Calculated properties

## Gd-211 (Gd211)
B3LYP results
theoretical Eg: 3.52 eV

## LaOBr (lanthanum oxybromide) in P4/nmm
revPBE+D3 results
theoretical Eg: 3.68 eV
measured: optical gap 5.35 eV (powder, diffuse reflectance edge)

## Na3WO4Cl in P4/nmm
HSEsol results
theoretical Eg: 6.24 eV

## LiBH4 in Pnma
HSE06+D3 results
theoretical Eg: 8.18 eV